First-principles data

SnTiSe$_{4}$ [C2/m], 2D sheet, 4 layers; rVV10; calculated electronic band gap: 0.0 eV
PtSr$_{2}$Ba$_{3}$, thin (100)-oriented layer, about 9 Å thick (on the ordered crystal's own axes); HSE06; calculated electronic band gap: 0.0 eV
cesium selenide [Fdd2], (010) facet, 4.8 Å film; HISS; calculated electronic band gap: 2.4 eV
MnNi5Al2 [I4/mmm]; LDA; calculated electronic band gap: 0.0 eV
Ga$_{2}$Ba$_{3}$Ge$_{2}$ [Immm], (010) facet, 5.0 Å film; HSE06; calculated electronic band gap: 0.0 eV
Mg$_{2}$SrP$_{2}$ [P$\bar{3}$m1], (11$\bar{2}$0) facet, 6.4 Å film; HSE12s; calculated electronic band gap: 1.5 eV
GaZnScCa [F$\bar{4}$3m], (110) facet, 9.7 Å film; PBEsol; calculated electronic band gap: 0.0 eV
Cs2K2ZnSb2 [R-3m]; HSE06; calculated electronic band gap: 1.4 eV
CuSr$_{2}$Si [R3m], (11$\bar{2}$0) facet, 6.2 Å film; HSE06; calculated electronic band gap: 0.0 eV
Cs4TeSe5 [Cm]; HSE06@PBE; calculated electronic band gap: 1.6 eV
PtTa$_{8}$ [I4/mmm], (100) facet, 9.6 Å film; PBEsol; calculated electronic band gap: 0.0 eV
lead hafnate [C2/m], (110) facet, 7.5 Å film; HSE06; calculated electronic band gap: 3.9 eV; vs expt.: bulk PbHfO3 (perovskite, Pbam): band gap = 3.4 eV (optical measurement)
CrVTa$_{2}$ [P4/mmm]; HSE06; calculated electronic band gap: 0.0 eV
Sn$_{3}$Ni$_{2}$RhSc$_{3}$ [P$\bar{6}$2m], (10$\bar{1}$0) facet, 12.6 Å film; PBEsol; calculated electronic band gap: 0.0 eV
TlRbCsCl$_{5}$ [Imm2]; r2SCANh; calculated electronic band gap: 3.5 eV
PdCaBN [P4/nmm], (100) facet, 13.1 Å film; HSE06; calculated electronic band gap: 0.3 eV